Calculated properties

Formula	Space group	System	Functional	Remark	Result	lab value
RaSnF6	No. 148	-	r2SCAN	-	average high-frequency dielectric constant 2.325; n∞ (orientational average) 1.525; birefringence Δn (ne − no) 0.028	-
LiNbF6 (lithium hexafluoroniobate)	No. 225	-	PBEsol	-	average high-frequency dielectric constant 2.127; n∞ (orientational average) 1.458; birefringence Δn (ne − no) 0.000	-
rock-salt PbTe	Fm-3m	+2.25% uniaxial strain along [110]	r2SCAN	doubtful	average high-frequency dielectric constant 22.47; n∞ (orientational average) 4.740	unstrained PbTe (Fm-3m): electronic permittivity 32.8; unstrained PbTe (rock salt, Fm-3m): refractive index 5.7 (300 K)
Li2ZnBr3Cl	No. 8	-	PBEsol	-	average high-frequency dielectric constant 3.067; n∞ (orientational average) 1.751	-
Cs3RbK2Au3Cl3	No. 8	-	PBEsol	-	average high-frequency dielectric constant 3.221; n∞ (orientational average) 1.795	-
ZnTlF3	No. 221	-	N12	-	average high-frequency dielectric constant 3.204; n∞ (orientational average) 1.790; birefringence Δn (ne − no) 0.000	-
CsTlLi2Sn2S4	No. 8	-	PBEsol	doubtful	average high-frequency dielectric constant 7.511; n∞ (orientational average) 2.741	-
ordered Cs0.5Rb0.5AlS2	No. 5	-	r2SCAN	-	average high-frequency dielectric constant 3.235; n∞ (orientational average) 1.798	-
BaIn2Se2Te2	No. 66	-	r2SCAN	-	average high-frequency dielectric constant 6.317; n∞ (orientational average) 2.513	-
K2Ca2SbBi	No. 99	-	AK13	-	average high-frequency dielectric constant 4.974; n∞ (orientational average) 2.230	-
Hf3PbO8	No. 121	-	r2SCAN	-	average high-frequency dielectric constant 5.231; n∞ (orientational average) 2.287; birefringence Δn (ne − no) -0.138	-
Sr3AsSb	No. 59	-	PBEsol	doubtful	average high-frequency dielectric constant 9.440; n∞ (orientational average) 3.072	-